DFT results

## GeSiO4 [No. 216], in the SnSiO4 lattice
PBE results
remark: doubtful
hole eff. mass (directional harmonic avg.): 1.899 mₑ

## alpha-MgH2 [P42/mnm]
PBE results
volume: 10.3 Å^3/atom
observed: volume 10.27 Å³/atom (diffraction)

## Zr3Ni20B6 [No. 225]
PBE results
magnetization M: 0.00 μB/atom

## RhCo2Pt3 [No. 123], +1% uniaxial strain parallel to [100]
PBE results
electronic DOS in a window of about ±0.2 eV centered on the Fermi energy: 1.365 states/eV per atom
spin polarization near the Fermi level: -17.71 %
largest on-site spin moment: 1.983 μ_B
E_strained − E_unstrained: 1.411 meV per atom
applied uniaxial stress (σ > 0 for tension): 3.034 GPa

## SnGeSi8 [No. 160], +0.75% (0001) biaxial strain
PBE results
volume: 22.3 Å^3/atom

## LuTiTeO6 [No. 149]
r2SCAN results
electronic DOS in a window of about ±0.2 eV centered on the Fermi energy: 0.487 states/eV per atom

## HfMoSe4 [No. 65]
PBEsol results
electronic DOS in a window of about ±0.2 eV centered on the Fermi energy: 0.757 states/eV per atom

## matlockite-type SrFBr, [001]–[110] shear strain: +5.4%
LDA results
me*: 0.50 mₑ